## KSc4GeAs2Te2 in R-3m
r²SCAN results
volume: 24.8 Å³ per atom

## tetragonal FeRh in P4/nmm
r²SCAN results
volume: 13.4 Å³ per atom
lab value: FeRh (Pm-3m): volume = 13.41 Å³/atom (diffraction)

## rhombohedral HfRu$_{8}$Si$_{7}$ in R3
r²SCAN results
volume: 13.6 Å³ per atom

## rhombohedral HfP$_{2}$S$_{6}$ in R3
r²SCAN results
volume: 24.8 Å³ per atom

## tetragonal Cs$_{2}$AuIn$_{6}$ in I4/mmm
r2SCAN+rVV10 results
volume: 32.6 Å³ per atom

## K3TlTiO2F4 in I4mm
r2SCAN+rVV10 results
volume: 16.5 Å³ per atom

## orthorhombic Na$_{2}$Si$_{5}$O$_{11}$ in Cmc2$_{1}$
r²SCAN results
volume: 14.1 Å³ per atom

## hexagonal CsTh$_{6}$Al$_{7}$Ge$_{2}$Si$_{9}$ in P$\bar{6}$m2
BEEF-vdW results
volume: 22.5 Å³ per atom